Formula, Symmetry, Method, Result, measured
Rb3LuGe3O9, P212121, DFT (r2SCAN), ion-clamped dielectric constant 2.74; wavenumber of the lowest optical phonon at the Γ point 28 cm-1; frequency of the highest optical mode at the Γ point (LO–TO splitting included) 925 cm-1, -
ScPdP, F-43m, DFT (r2SCAN), ion-clamped dielectric constant 14.76, -
LiAl2Se3I, Cm, DFT (r2SCAN), ion-clamped dielectric constant 4.62, -
ordered TlBr0.5Cl0.5, Fm-3m, DFT (r2SCAN), ion-clamped dielectric constant 5.40, -
TlAuTe, P2_13, DFT (r2SCAN), ion-clamped dielectric constant 17.98; wavenumber of the lowest optical phonon at the Γ point 11 cm-1; frequency of the highest optical mode at the Γ point (LO–TO splitting included) 135 cm-1; mean polar phonon frequency 36 cm-1, -
LuCuSe2, P3m1, DFT (r2SCAN), ion-clamped dielectric constant 8.56; wavenumber of the lowest optical phonon at the Γ point 74 cm-1; maximum phonon frequency ω_max 229 cm-1, -
SrAcAlO4, Cmcm, DFT (r2SCAN), ion-clamped dielectric constant 3.89; wavenumber of the lowest optical phonon at the Γ point 94 cm-1; frequency of the highest optical mode at the Γ point (LO–TO splitting included) 714 cm-1; mean polar phonon frequency 215 cm-1, -
bismutocolumbite (bismuth niobate), -, DFT (r2SCAN), ion-clamped dielectric constant 5.55; minimum optical vibrational frequency 19 cm-1; frequency of the highest optical mode at the Γ point (LO–TO splitting included) 882 cm-1; maximum principal refractive index n_max 2.40; maximum principal value of the niobium Born effective charge tensor 7.71 e, -
K3Cl2F5, P-3m1, hybrid DFT (HSE06), ion-clamped dielectric constant 1.95; wavenumber of the lowest optical phonon at the Γ point -5 cm-1; frequency of the highest optical mode at the Γ point (LO–TO splitting included) 603 cm-1, -
magnesium scandium sulfide thiospinel, -, DFT (r2SCAN), ion-clamped dielectric constant 5.75; wavenumber of the lowest optical phonon at the Γ point 97 cm-1; frequency of the highest optical mode at the Γ point (LO–TO splitting included) 415 cm-1; mean polar phonon frequency 238 cm-1, -
calcite-type gallium borate, -, DFT (r2SCAN), ion-clamped dielectric constant 3.46; wavenumber of the lowest optical phonon at the Γ point 223 cm-1; frequency of the highest optical mode at the Γ point (LO–TO splitting included) 1421 cm-1; mean polar phonon frequency 296 cm-1, -
LiTlTe, Pnma, DFT (r2SCAN), ion-clamped dielectric constant 10.61, -
Bi2TeO6, P2_1/c, DFT (r2SCAN), ion-clamped dielectric constant 5.44, -
Li2CdTiO4, I-42m, DFT (r2SCAN), ion-clamped dielectric constant 3.63; wavenumber of the lowest optical phonon at the Γ point 123 cm-1; frequency of the highest optical mode at the Γ point (LO–TO splitting included) 819 cm-1, -
elpasolite Cs2NaLuBr6, Fm-3m, DFT (r2SCAN), ion-clamped dielectric constant 2.94; wavenumber of the lowest optical phonon at the Γ point 5 cm-1; frequency of the highest optical mode at the Γ point (LO–TO splitting included) 202 cm-1, -
Na2TiGeO5, P4/nmm, DFT (r2SCAN), ion-clamped dielectric constant 3.16; minimum optical vibrational frequency 47 cm-1; frequency of the highest optical mode at the Γ point (LO–TO splitting included) 927 cm-1; 1/ε∞ − 1/ε_0 0.223, -
K2GeAs2O6, R-3m, hybrid DFT (HSE06), ion-clamped dielectric constant 3.28; wavenumber of the lowest optical phonon at the Γ point 65 cm-1; frequency of the highest optical mode at the Γ point (LO–TO splitting included) 792 cm-1, -
rubidium hexafluorosilicate, Fm-3m, DFT (r2SCAN), ion-clamped dielectric constant 1.89; wavenumber of the lowest optical phonon at the Γ point 85 cm-1; frequency of the highest optical mode at the Γ point (LO–TO splitting included) 790 cm-1, -
SrLa4Ti4O15, P-3c1, DFT (PBEsol), ion-clamped dielectric constant 6.14; wavenumber of the lowest optical phonon at the Γ point 46 cm-1; frequency of the highest optical mode at the Γ point (LO–TO splitting included) 776 cm-1; mean polar phonon frequency 122 cm-1, -
Be(BF4)F, P2_1, DFT (r2SCAN), ion-clamped dielectric constant 1.81, -
KVOF4, Pna21, DFT (r2SCAN), ion-clamped dielectric constant 2.27; wavenumber of the lowest optical phonon at the Γ point 13 cm-1; frequency of the highest optical mode at the Γ point (LO–TO splitting included) 1074 cm-1; mean polar phonon frequency 107 cm-1, -
NaRaF3, P4/mbm, DFT (r2SCAN), ion-clamped dielectric constant 2.38, -
Al4As2O9, Pbam, DFT (r2SCAN), ion-clamped dielectric constant 3.36; wavenumber of the lowest optical phonon at the Γ point 134 cm-1; frequency of the highest optical mode at the Γ point (LO–TO splitting included) 1028 cm-1; mean polar phonon frequency 362 cm-1, -
KAsS2, Cc, DFT (r2SCAN), ion-clamped dielectric constant 4.34; wavenumber of the lowest optical phonon at the Γ point 37 cm-1; frequency of the highest optical mode at the Γ point (LO–TO splitting included) 410 cm-1, -
ThCr2Si2-type BaZn2P2, -, DFT (r2SCAN), ion-clamped dielectric constant 10.64; wavenumber of the lowest optical phonon at the Γ point 66 cm-1; frequency of the highest optical mode at the Γ point (LO–TO splitting included) 311 cm-1, -
cinnabar-type mercury selenide, -, DFT (r2SCAN), ion-clamped dielectric constant 9.49, "HgSe (zincblende, F-43m): electronic permittivity = 15.9"
Lu2AgBiTe2, P-3m1, DFT (r2SCAN), ion-clamped dielectric constant 12.58, -
Ac2Zr3O9, P-1, DFT (r2SCAN), ion-clamped dielectric constant 4.53; wavenumber of the lowest optical phonon at the Γ point 64 cm-1; frequency of the highest optical mode at the Γ point (LO–TO splitting included) 764 cm-1; mean polar phonon frequency 146 cm-1, -
sodium magnesium fluoride, Pm-3m, hybrid DFT (HSE06), ion-clamped dielectric constant 1.83; wavenumber of the lowest optical phonon at the Γ point -58 cm-1; frequency of the highest optical mode at the Γ point (LO–TO splitting included) 627 cm-1, -
rhombohedral bismuth selenide, R-3m, DFT (r2SCAN), ion-clamped dielectric constant 15.26, "electronic permittivity = 29 (in the basal plane, 298 K, free-carrier (Drude) part separated, infrared reflectance oscillator fit)"
Be2Al2S5, C2, DFT (r2SCAN), ion-clamped dielectric constant 4.77; wavenumber of the lowest optical phonon at the Γ point 157 cm-1; frequency of the highest optical mode at the Γ point (LO–TO splitting included) 628 cm-1; mean polar phonon frequency 366 cm-1, -
akimotoite (magnesium metasilicate), -, hybrid DFT (HSE06), ion-clamped dielectric constant 2.97; wavenumber of the lowest optical phonon at the Γ point 286 cm-1; frequency of the highest optical mode at the Γ point (LO–TO splitting included) 960 cm-1, "MgSiO3 (Pbca): electronic permittivity = 2.69 (along b, 60 K, polarised infrared reflectance)"